First-principles data

formula; space group; system; method; remark; result; measured
Si₄GeC₃; P4̄3m; -1% biaxial strain in the (110) plane; DFT (LDA); doubtful; DOS near E_F (about ±0.2 eV) 0.108 states/eV per atom; -
ordered Hf₀.₆Ti₀.₄N; R3̄m; +1% uniaxial strain along [0001]; DFT-PBEsol; -; "DOS near E_F (about ±0.2 eV) 0.384 states/eV per atom; strain energy 1.174 meV per atom; uniaxial stress (tension positive) 3.634 GPa"; -
ordered Zr₀.₅Ti₀.₅N; R3̄m; +2% biaxial strain in the (0001) plane; LAK; -; DOS near E_F (about ±0.2 eV) 0.377 states/eV per atom; -
Co₂PtSi₆; P3̄m1; on the lattice of Co2NiSi6; DFT-PBEsol; -; DOS near E_F (about ±0.2 eV) 0.210 states/eV per atom; -
TaWS₃Te; P3m1; -; optB88-vdW; -; DOS near E_F (about ±0.2 eV) 0.435 states/eV per atom; -
MnRuPtCo; P4mm; -; DFT (LDA); not the ground state; "DOS near E_F (about ±0.2 eV) 1.245 states/eV per atom; mean magnitude of the group velocity on the Fermi surface 2.454 10⁵ m/s; spin polarisation near the Fermi level 8.82 %; maximum site-projected spin moment 3.120 μB"; -
Fe₂PBr; R3̄m; at 9 GPa; DFT-PBEsol; doubtful; "DOS near E_F (about ±0.2 eV) 0.482 states/eV per atom; spin polarisation near the Fermi level -53.32 %"; -
MoReSe₄; -; two-dimensional crystal, +1.6% uniaxial strain in its plane, at right angles to a shortest lattice vector, other dimensions held; DFT-PBE; -; "DOS near E_F (about ±0.2 eV) 0.492 states/eV per atom; strain energy 1.813 meV per atom; in-plane uniaxial stress (+ tensile, − compressive) 1.291 N/m"; -
TiTa₂W₃; P2/m; -1.2% biaxial strain in the (100) plane; DFT (LDA); -; DOS near E_F (about ±0.2 eV) 0.984 states/eV per atom; -
ordered EuSe₀.₅Te₀.₅; R3̄m; +1.6% biaxial strain in the (0001) plane, other dimensions held; DFT-PBE; doubtful; "DOS near E_F (about ±0.2 eV) 0.599 states/eV per atom; spin polarisation near the Fermi level 87.73 %"; -
TaTiRu₂; P4/mmm; +3% biaxial strain in the (100) plane, other dimensions held; DFT-PBEsol; -; "DOS near E_F (about ±0.2 eV) 0.871 states/eV per atom; strain energy 42.35 meV per atom; mean in-plane stress (negative in compression) 14.69 GPa"; -
LiLaBi₂; P4/nmm; +1.5% uniaxial strain along [110]; rSCAN; doubtful; DOS near E_F (about ±0.2 eV) 0.261 states/eV per atom; -
TiAl; Cmmm; -; WC; -; DOS near E_F (about ±0.2 eV) 0.923 states/eV per atom; -
NiFe; R3̄m; -; vdW-DF-C09; -; "DOS near E_F (about ±0.2 eV) 0.913 states/eV per atom; mean magnitude of the group velocity on the Fermi surface 3.410 10⁵ m/s; spin polarisation near the Fermi level -59.92 %; maximum site-projected spin moment 2.515 μB"; Fe0.5Ni0.5 (alloy, Fm-3m): ordered moment 2.6 μB (for Fe, neutron diffraction and magnetometry)
palladium; Fm3̄m; -; AM05; -; "DOS near E_F (about ±0.2 eV) 2.187 states/eV per atom; mean magnitude of the group velocity on the Fermi surface 2.859 10⁵ m/s"; -
ScFeO3; R3c; -; WC; -; "DOS near E_F (about ±0.2 eV) 0.712 states/eV per atom; spin polarisation near the Fermi level -48.50 %; maximum site-projected spin moment 2.034 μB"; ordered moment 3.71 μB (for Fe, roughly, at 5 K)